Computed values

crystal; symmetry; functional; remark; V/N [Å³/atom]; expt.
La2O2(SO4) (lanthanum oxysulphate); #15; HSEsol; -; 13.3; -
KH3Se2O6; Pbcn; rev-vdW-DF2; -; 13.1; -
ZrS3 (zirconium trisulphide); #11; OFR2; -; 20.9; -
SrCrO4; P21/c; vdW-DF3-opt2; -; 14.2; volume 14.26 Å³/atom (diffraction)
orthorhombic germanium disulphide; -; OFR2; -; 25.7; volume 24.82 Å³/atom (diffraction)
Zn2In2S5; #160; BLYP; -; 24.5; volume 22.00 Å³/atom (diffraction)
SrSn2Se4; #43; r²SCANh; it relaxed far from the starting structure; 31.2; volume 28.99 Å³/atom (293 K, diffraction)
A15 Cr3Ga; -; revPBE; -; 12.3; volume 12.58 Å³/atom (diffraction)
Li2In2GeS6; #9; RPBE; -; 25.1; volume 22.29 Å³/atom (296 K, diffraction)
KSb; #14; r²SCAN+rVV10; -; 37.5; volume 37.39 Å³/atom (diffraction)
cotunnite-type plumbous bromide; #62; DFT-HSE06; -; 41.7; volume 30.34 Å³/atom (diffraction)
disodium sulfate-V; -; revPBE+D3; -; 12.7; volume 12.67 Å³/atom (diffraction)
cubic trisilver phosphate; -; revPBE; -; 14.9; volume 13.68 Å³/atom (diffraction)
hcp elemental terbium; -; revTPSS; -; 30.9; volume 31.97 Å³/atom (diffraction)
UB4; P4/mbm; HSEsol; -; 9.8; volume 9.96 Å³/atom (diffraction)
PrLuSe3; #63; RPBE; -; 27.5; volume 25.67 Å³/atom (193 K, diffraction)
K2SiO3 (potassium metasilicate); #14; r²SCAN0; -; 16.5; volume 16.80 Å³/atom (diffraction)
Cr2GaC; P63/mmc; OFR2; -; 10.8; -
Ca5(BO3)3F; #8; DFT (LDA); -; 11.9; volume 12.59 Å³/atom (diffraction)
NaInSe2; R-3m; optB88-vdW; -; 24.5; volume 23.79 Å³/atom (diffraction)
Ag2GeS3; #36; BLYP; -; 24.8; volume 22.06 Å³/atom (diffraction)
cubic gallium mononitride; -; r²SCAN+rVV10; -; 11.3; GaN (P63mc): volume 11.52 Å³/atom (diffraction)
LiBa4Ga5Se12; #114; LAK; -; 29.2; volume 27.35 Å³/atom (93 K, diffraction)
L12 TaRh3; Pm-3m; rVV10; -; 15.1; volume 14.38 Å³/atom (diffraction)
cubic CoSe2; Pa-3; rVV10; -; 17.6; volume 16.76 Å³/atom (diffraction)
Tb3Fe5O12; Ia-3d; B3LYP; -; 12.2; volume 12.02 Å³/atom (diffraction)
galena (lead monosulfide); #225; PET-MAD (a learned potential that was trained on r²SCAN), at its own relaxed structure and not DFT's; -; 26.8; volume 25.91 Å³/atom (150 K, diffraction)
DyNiSb; F-43m; DFT-PBE; -; 21.4; volume 20.92 Å³/atom (diffraction)
cubic Laves phase LaRu2; -; revTPSS; -; 18.4; volume 19.49 Å³/atom (diffraction)
chalcopyrite AISe; #122; SCAN; -; 27.8; volume 27.27 Å³/atom (diffraction)
MnNi; #123; BEEF-vdW; -; 12.1; volume 11.89 Å³/atom (diffraction)
LiBaF3 (barium lithium fluoride); #221; r²SCAN0; -; 12.4; -